r²SCAN predicts that Zr2N2O (#139) (+0.8% biaxial strain parallel to (001)) has a theoretical smallest direct gap of 2.302 eV.
HSE gives shcherbinaite (V2O5) (+0.5% biaxial strain parallel to (001)) a theoretical smallest direct gap of 3.704 eV. In the lab, unstrained V2O5 (Pmmn) shows a smallest direct gap of 2.3 eV (powder, diffuse reflectance).
HSE gives MgBa4Se5 (#166) a theoretical smallest direct gap of 2.975 eV.
GGA-PBEsol gives AlGa2InP4 (#111) (+1% biaxial strain in (001), no Poisson relaxation) a theoretical smallest direct gap of 1.255 eV.
HSE gives Cu2CaSiS4 (#121) (cell parameters taken from SrCu2SiS4) a theoretical smallest direct gap of 2.672 eV.
HSE predicts that AlGaYN3 (#186) (cell parameters taken from ScGaAlN3) has a theoretical smallest direct gap of 3.829 eV.
HSE gives InGaAsSb (I212121) a theoretical smallest direct gap of 0.309 eV.
HSE predicts that CdMgSi2P4 (#82) (+1.2% biaxial strain parallel to (001)) has a theoretical smallest direct gap of 2.001 eV, an energy relative to the unstrained cell of 1.821 meV/atom and a mean in-plane stress, positive in tension of 1.141 GPa.
r²SCAN+D3(BJ)-ATM+SOC gives β-TaNO (P21/c) a theoretical smallest direct gap of 2.559 eV. In experiments on it, the smallest direct gap is 2.67 eV (powder, optical).
HSE gives Au4Sr4As3P (#44) (-1.5% biaxial strain in (001), no Poisson relaxation) a theoretical smallest direct gap of 0.756 eV, an energy relative to the unstrained cell of 3.211 meV/atom and a mean in-plane stress, positive in tension of -1.358 GPa.
PBE0@PBE predicts that InAl3As4 (Pm) has a theoretical smallest direct gap of 2.693 eV.
HSE gives MgInBr2Cl (P4/mmm) (+1% uniaxial strain along [110]) a theoretical smallest direct gap of 3.553 eV, an energy relative to the unstrained cell of 0.322 meV/atom and a uniaxial stress, positive in tension of 0.366 GPa.